Computed values

- Mg6Ta2SiC (P3m1): r²SCAN total magnetic moment per atom 0.00 Bohr magnetons per atom
- ZrNi4P2 (P42/mnm): r²SCAN+rVV10 total magnetic moment per atom 0.00 Bohr magnetons per atom
- AlSnF5 (C2/c): r²SCAN total magnetic moment per atom 0.00 Bohr magnetons per atom
- Ba2N (R-3m): GGA-PBEsol total magnetic moment per atom 0.00 Bohr magnetons per atom
- RbSbB2O6 (Cc): r²SCAN total magnetic moment per atom 0.00 Bohr magnetons per atom
- CuAu-ordered CuGaTe2: r²SCAN+rVV10 total magnetic moment per atom 0.00 Bohr magnetons per atom
- L10 TiGa: r²SCAN+rVV10 total magnetic moment per atom 0.00 Bohr magnetons per atom
- Sr3Pb5TeBr14 (Imm2): r²SCAN total magnetic moment per atom 0.00 Bohr magnetons per atom
- NaAlP2S6 (P-31c): r²SCAN+rVV10 total magnetic moment per atom 0.00 Bohr magnetons per atom
- LiCaCuZn3 (P-6m2): r²SCAN total magnetic moment per atom 0.00 Bohr magnetons per atom
- CuSeCl7 (P1): r²SCAN+rVV10 total magnetic moment per atom 0.00 Bohr magnetons per atom
- Ba3VPt4 (I-43m): r²SCAN (remark: the magnetic order is undecided) total magnetic moment per atom 0.00 Bohr magnetons per atom
- NaBrF4 (I4/mcm): r²SCAN+rVV10 total magnetic moment per atom 0.00 Bohr magnetons per atom
- KNaCeTeO6 (R3): r²SCAN+rVV10 total magnetic moment per atom 0.00 Bohr magnetons per atom
- Fe3GaTe2 (P63/mmc): r²SCAN+rVV10 (remark: the magnetic order is undecided) total magnetic moment per atom 1.20 Bohr magnetons per atom [measured: saturation moment per atom 0.8403 μB (single crystal, 3 K, vibrating sample magnetometry)]
- (NO2)BF4 (I-4): optB86b-vdW total magnetic moment per atom 0.00 Bohr magnetons per atom
- Na3TbCl6 (R-3): r²SCAN (remark: 4f moments left out) total magnetic moment per atom 0.00 Bohr magnetons per atom
- Cd2SeI2 (R-3m): r²SCAN+rVV10 total magnetic moment per atom 0.00 Bohr magnetons per atom
- Y9C4OI8 (Pmmn): r²SCAN+rVV10 total magnetic moment per atom 0.00 Bohr magnetons per atom
- SbSeCl (Pnma): r²SCAN+rVV10 total magnetic moment per atom 0.00 Bohr magnetons per atom
- Rb2CdIn4As (Pmmn): GGA-PBEsol total magnetic moment per atom 0.00 Bohr magnetons per atom
- ScHf2ZrN4 (P4/mmm): r²SCAN total magnetic moment per atom 0.00 Bohr magnetons per atom
- Mg2TiO4 (Cmmm): r²SCAN total magnetic moment per atom 0.00 Bohr magnetons per atom
- LaTaON2 (Imma): HSE total magnetic moment per atom 0.00 Bohr magnetons per atom